DFT results

* GeCu2O4 (space group Fddd), point defect Sb_Cu, 1 in 8: PBE+D3(BJ)+U (remark: doubtful: the moment doesn't fit the electron count, so bands are partly filled on this k-mesh) theoretical widest gap near the Fermi level 0.268 eV, theoretical gap between filled and empty levels 0.000 eV
* RuAl, (110)-oriented film, about 11 Å thick, with Si for the outermost Al: GGA-PBE mean distance to the nearest neighbour 2.538 Å, height between the outermost atoms 8.442 Å, distance from a replaced site to the nearest atom of the rest of the film 2.457 Å
* FeTi2S2Se2 (space group C2/m): GGA-PBE density of states within about 0.2 eV of the Fermi level 0.563 states/eV per atom
* Sc5AlN6 (space group C2/m), point defect In_Sc (site 1 of 3), 1 in 10: GGA-PBEsol theoretical widest gap near the Fermi level 0.487 eV, theoretical gap between filled and empty levels 0.487 eV
* Li2O (space group R-3m), under +1.6% of biaxial strain in the (111) plane: GGA-PBE theoretical widest gap near the Fermi level 4.960 eV, theoretical gap between filled and empty levels 4.960 eV; vs experimental value: unstrained Li2O (Fm-3m): band gap = 8.0 eV (single crystal)
* CdZn5S3Te3 (space group P3m1), point defect As_Te (next to 1 Cd and 3 Zn), 1 in 9: DFT-LDA substitution energy 0.5 eV
* ZrHfO4 (space group P-4m2), neutral point defect Hf_i, 24-atom cell, from the pure elements: GGA-PBEsol (remark: doubtful) formation energy 3.6 eV
* RuIr (space group R-3m), point defect In_Ir, 1 in 16: GGA-PBE substitution energy 1.1 eV
* (10-10) wurtzite SiC surface, 5.4 Å film, hydrogen-capped: r²SCAN theoretical band gap 3.9 eV; vs experimental value: bulk SiC (2H, P63mc): band gap = 3.33 eV
* (110) AgSe surface (space group F-43m), 19.0 Å film: revPBE+D3(BJ) density of states within about 0.2 eV of the Fermi level 0.939 states/eV per atom
* WMoS2Se2 (space group P-6m2), point defect Sb_Se, 1 in 8: r2SCAN+D3(BJ) (remark: doubtful: the moment doesn't fit the electron count, so bands are partly filled on this k-mesh) net spin moment of the cell 0.753 μB, largest spin moment on one atom 0.084 μB
* chalcopyrite CuGaS2 (space group I-42d), (110) surface, 5.6 Å film: r²SCAN surface energy 0.5 J/m2
* (010) Ga3PAs2 surface (space group Imm2), 11.8 Å film: HSE06@PBE theoretical band gap 1.6 eV
* NiAs-type RhBi (space group P63/mmc): PW91 density of states within about 0.2 eV of the Fermi level 0.649 states/eV per atom, mean Fermi velocity 6.042 10⁵ m/s
* HfZrSe2Te2 (space group P2/m): PBE+D3(BJ) mean spacing of the layers 6.394 Å
* PbSbAsO6 (space group P312): GGA-PBEsol formation energy -1.4 eV/atom
* (110) fluorite-type Al2Cu surface (space group Fm-3m), 12.2 Å film: PBE+D4 (remark: doubtful: it includes the strain energy of another functional's geometry) surface energy 1.7 J/m2
* NaScPd2 (space group P4/mmm): PET-OMAD-S (machine-learned potential) (remark: without LO-TO splitting) highest zone-center phonon frequency 245 cm-1
* (11-20) GaAlN2 surface (space group P3m1), 6.3 Å film: HSE06@PBE theoretical band gap 3.4 eV
* (11-20) SiPb surface (space group P63mc), 6.6 Å film: DFT-LDA (remark: doubtful: it includes the strain energy of another functional's geometry) surface energy 0.7 J/m2
* FePtGeSi (space group P21), (100) surface, 14.2 Å film: GGA-PBE (remark: doubtful) work function 4.6 eV
* scheelite-type YVO4: PBE+U volume 12 Å³/atom; vs experimental value: YVO4 (I41/amd): volume = 13.28 Å³/atom (diffraction)
* Pb3SnTe4 (space group P4/mmm), point defect Sb_Pb (site 2 of 2), 1 in 12: RPBE (remark: doubtful: it includes the strain energy of another functional's geometry) substitution energy 1.4 eV
* beta-Si3N4 (space group P63/m), (0001) surface, 4.4 Å film: DFT-LDA electron affinity 4.8 eV; vs experimental value: Si3N4 (amorphous): electron affinity = 2.1 eV
* Na2Ti3Cl8 (space group R3m): GGA-PBEsol theoretical gap between filled and empty levels 0.411 eV
* (11-20) WC-type NbN surface, 11.7 Å film: GGA-PBEsol (remark: doubtful: it includes the strain energy of another functional's geometry) surface energy 3.4 J/m2
* Li2NbBiO6 (space group R-3): r²SCAN hole mass (harmonic mean over directions) 2.005 m_e, shear modulus (Hill average) 84.52 GPa, Young's modulus (Hill average) 210.0 GPa, elastic constant C11 243.4 GPa, elastic constant C12 57.52 GPa
* Al4SbAs3 (space group P-43m): WC mean electron effective mass 0.12 m_e
* Fe2CoAu (space group Pmmm): EAM (force field) bulk modulus 147 GPa
* MgZnSe2 (space group R3m), (11-20) surface, 4.1 Å film: GGA-PBEsol electron affinity 3.4 eV
* CoNiGeSi (space group Pmc21), (010) surface, 5.9 Å film: AM05 density of states within about 0.2 eV of the Fermi level 0.535 states/eV per atom
* ZrPtGe2 (space group Pmma): MACE-MPA-0 (machine-learned potential) formation energy -0.6 eV/atom